We ran r²SCAN on O₂PbSeZr (P4/mmm) (15 GPa) (remark: doubtful: the cell may not be fully relaxed) and found that its calculated E_g (direct) is 1.186 eV.

When B₂MgO₆Ti (R-3) is calculated with GGA-PBEsol, the calculated E_g (direct) is 2.963 eV.

When AlNbTe4 (I222) is calculated with B3PW91, the calculated E_g (direct) is 1.583 eV.

We ran GW (G0W0@LDA) on cubic SrHfO3 (Pm-3m) and found that its calculated E_g (direct) is 6.108 eV. Experimentally, SrHfO3 (Pnma) has a band gap of 6.1 eV (film, spectroscopic ellipsometry).